According to r2SCAN, Y2InGaC2O2 (P3m1) (superlattice, 1/1 stacking) has a volume of 14.7 Å³/atom.
As measured, RhIn (Pm-3m) has a volume of 16.32 Å³/atom (diffraction). At the r2SCAN+rVV10 level, B2 RhIn shows a volume of 16.4 Å³/atom.
According to PET-OMat-S (machine-learned potential), ZrTiTaVN2 (Pmm2) (superlattice, 1/1 stacking) has a volume of 13.0 Å³/atom.
According to SevenNet-l3i5 (machine-learned potential), LaRh2Si2O (I4/mmm) has a volume of 16.6 Å³/atom.
At the PET-OMAD-S (machine-learned potential) level, Mg4ZnSiAl4 (Pmmm) (superlattice, 1/1 stacking) shows a volume of 17.9 Å³/atom.
According to CAM-B3LYP, GeSe2 (germanium diselenide) (I-42d) has a volume of 29.5 Å³/atom.
At the HSE06 level, the lead copper oxide PbCu2O3 (Pmmn) (remark: doubtful: it relaxed to a cell whose proportions differ from the given one's by over 8%) shows a volume of 16.0 Å³/atom.
According to SevenNet-l3i5 (machine-learned potential), intermetallic BaLiAgGa (P2/m) (superlattice, 1/1 stacking) has a volume of 26.8 Å³/atom.